First-principles data

revPBE+D3 run on hexagonal Sc₅Ge₃ (P6₃/mcm) finished: lattice constant a = 7.844 Å, lattice constant c = 5.757 Å; vs lab value: a = 7.94, c = 5.88 Å (hexagonal)
optB86b-vdW run on hexagonal PrNi₅ (P6/mmm) finished: lattice constant a = 4.944 Å, lattice constant c = 3.940 Å; vs lab value: a = 4.94, c = 3.97 Å (D2d)
OFR2 run on tetragonal HfAg (P4/nmm) finished: lattice constant a = 3.399 Å, lattice constant c = 6.537 Å
revTPSS run on hexagonal Pt₂B (P6₃/mmc) finished: lattice constant a = 2.891 Å, lattice constant c = 10.367 Å
B3LYP run on Zn2MoO4(SeO3) (P21) (remark: it relaxed far from the starting structure) finished: lattice constant a = 5.297 Å, lattice constant b = 9.262 Å, lattice constant c = 7.389 Å, cell angle β = 92.20 degrees
PBEsol run on cubic Cr₂₃C₆ (Fm3̄m) finished: lattice constant a = 10.436 Å; vs lab value: a = 10.638 Å (cubic)
vdW-DF3-opt2 run on B2 HoRh finished: lattice constant a = 3.374 Å; vs lab value: a = 3.387 Å (CsCl type)
PBEsol run on coulsonite (FeV₂O₄) finished: lattice constant a = 8.288 Å; vs lab value: a = 8.485 Å (cubic)
MS2 run on monoclinic NiP2 (C2/c) finished: lattice constant a = 6.435 Å, lattice constant b = 5.597 Å, lattice constant c = 5.597 Å, cell angle β = 120.53 degrees; vs lab value: a = 6.374, b = 5.616, c = 5.629 Å (single crystal, 100 K, single-crystal X-ray diffraction, on the paper's own axes)
LDA run on cubic ScRh₃ (Pm3̄m) finished: lattice constant a = 3.838 Å; vs lab value: a = 3.9 Å (Cu3Au type)
RPBE run on δ-TaN finished: lattice constant a = 4.438 Å; vs lab value: a = 4.33 Å (cubic)
vdW-DF3-opt2 run on ferruccite (NaBF4) (Cmcm) finished: lattice constant a = 6.789 Å, lattice constant b = 6.126 Å, lattice constant c = 6.797 Å; vs lab value: a = 6.837, b = 6.262, c = 6.792 Å (diffraction, on the paper's own axes)
rev-vdW-DF2 run on monoclinic CuHg(SeO₃)₂ (P2₁/c) finished: lattice constant a = 7.646 Å, lattice constant b = 10.490 Å, lattice constant c = 7.417 Å, cell angle β = 94.33 degrees
vdW-DF2 run on NaV2O4 (C2/c) finished: lattice constant a = 11.830 Å, lattice constant b = 5.900 Å, lattice constant c = 5.164 Å, cell angle β = 105.96 degrees
PBE+D3 run on Ba3NiTa2O9 (P-3m1) finished: lattice constant a = 5.757 Å, lattice constant c = 7.086 Å; vs lab value: a = 5.755, c = 7.075 Å (1:2 ordered hexagonal perovskite)
HSEsol run on NaNO2 (Imm2) finished: lattice constant a = 3.517 Å, lattice constant b = 5.355 Å, lattice constant c = 5.502 Å; vs lab value: a = 3.642, b = 5.375, c = 5.653 Å (diffraction, on the paper's own axes)
r2SCAN+rVV10 run on orthorhombic perovskite TbScO₃ finished: lattice constant a = 5.716 Å, lattice constant b = 7.881 Å, lattice constant c = 5.420 Å; vs lab value: a = 5.73, b = 7.916, c = 5.464 Å (orthorhombic perovskite, Pnma setting, powder X-ray diffraction, on the paper's own axes)
PBE+D3 run on C15 GdPt₂ finished: lattice constant a = 7.634 Å; vs lab value: a = 7.577 Å (C15 Cu2Mg type)
vdW-DF-cx run on tetragonal WSi2 (I4/mmm) finished: lattice constant a = 3.213 Å, lattice constant c = 7.837 Å; vs lab value: a = 3.211 Å (tetragonal)
LDA run on Heusler Ni₂VSn finished: lattice constant a = 5.900 Å; vs lab value: a = 6.04 Å (L2_1)
PBE+D3 run on α-Bi₂O₂(SeO₃) (Aem2) finished: lattice constant a = 11.386 Å, lattice constant b = 16.422 Å, lattice constant c = 5.524 Å; vs lab value: a = 11.425, b = 16.244, c = 5.487 Å (293 K, diffraction, on the paper's own axes)
r2SCAN+rVV10 run on orthorhombic PbFeO(BO₃) (Pnma) finished: lattice constant a = 6.854 Å, lattice constant b = 5.945 Å, lattice constant c = 8.462 Å; vs lab value: a = 6.984, b = 5.974, c = 8.345 Å (diffraction, on the paper's own axes)
r2SCAN0 run on α-Sn finished: lattice constant a = 6.504 Å; vs lab value: a = 6.491 Å (diamond cubic, phase stable below 13.2 C)
LDA run on 1T-PtS2 (P-3m1) finished: lattice constant a = 3.563 Å, lattice constant c = 4.523 Å; vs lab value: a = 3.55, c = 5.03 Å (CdI2 type (C6))